Formula  Symmetry  experimental value  Theory  Remark  Formation energy per atom [eV atom⁻¹]
AlSbSiSe  P3m1  -  SCAN+rVV10  -  -0.3
Pb₄CdS₅  R3̄m, #166  -  DFT (LDA)  doubtful: it includes the strain energy of another functional's geometry  -0.6
CdMg₂STe₂  C222, #21  -  rSCAN  doubtful: it includes the strain energy of another functional's geometry  -0.9
AuSO₄  I4̄, #82  -  MACE-MPA-0 (machine-learned potential)  -  -0.9
BeCdSi₂P₄  I4̄, #82  -  DFT-PBEsol  -  -0.3
Bi2Te2Se  Immm  Bi2Te2Se (R-3m): formation enthalpy = -102 kJ/mol (at 298 K, by electromotive force measurements)  DFT-PBEsol  -  -0.2
RhCu  I41/amd  -  BLYP  -  0.1
Hf4Au4In3Ga  P-43m  -  MACE-MPA-0 (machine-learned potential)  -  -0.3
ordered Rb₀.₅Na₀.₅ZnP  P4mm, #99  -  DFT (LDA)  -  -0.4
W₂RuN  P6̄m2, #187  -  DFT (r2SCAN)  -  -0.1
YScCuAg  P4mm, #99  -  DFT (r2SCAN)  -  -0.3
MgRuIn  Pmmm, #47  -  DFT (r2SCAN)  -  -0.1
SrCa₂NP  P4/mmm, #123  -  PET-MAD-S 1.6+D3(BJ) (machine-learned potential)  -  -1.2
Ag3TaS3Se  R3m  -  DFT (r2SCAN)  -  -0.6
InGaNAs  Pmc2₁, #26  -  hybrid DFT (HSE06)  -  -0.2
RhSn₂  Fm3̄m, #225  -  rev-vdW-DF2  -  -0.2